Calculated properties

SrHfSb2Te2 in P4mm, -2.25% biaxial strain in the (100) plane by PBEsol (remark: without LO-TO splitting) → highest optical phonon frequency at Γ 162 cm^-1
ZrTiPd2Sn2 in P-4m2, at 6 GPa by PBE (remark: without LO-TO splitting) → highest optical phonon frequency at Γ 233 cm^-1
Pd3P2S8 in #164, -3% uniaxial deformation along [1-100] by PBE+D3(BJ) (remark: without LO-TO splitting) → highest optical phonon frequency at Γ 701 cm^-1 [experiment: unstrained Pd3P2S8 (P-3m1): highest zone-centre phonon = 720 cm⁻¹ (Raman)]
GeSiN2 in R3m by PET-MAD-S 1.6+D3(BJ) (machine-learned potential) (remark: without LO-TO splitting) → highest optical phonon frequency at Γ 959 cm^-1
TiTaVSi6 in P2 by PET-MAD-S 1.6 (machine-learned potential) (remark: without LO-TO splitting) → highest optical phonon frequency at Γ 409 cm^-1
C3Si3N8 in #166 by PET-MAD-S 1.6+D3(BJ) (machine-learned potential) (remark: without LO-TO splitting) → highest optical phonon frequency at Γ 1017 cm^-1
Rb2ClI in #166 by MACE-MPA-0 (machine-learned potential) (remark: without LO-TO splitting) → highest optical phonon frequency at Γ 105 cm^-1
CdZnO2 in #115, (001) in-plane biaxial strain of +1.2% by LDA (remark: without LO-TO splitting) → highest optical phonon frequency at Γ 515 cm^-1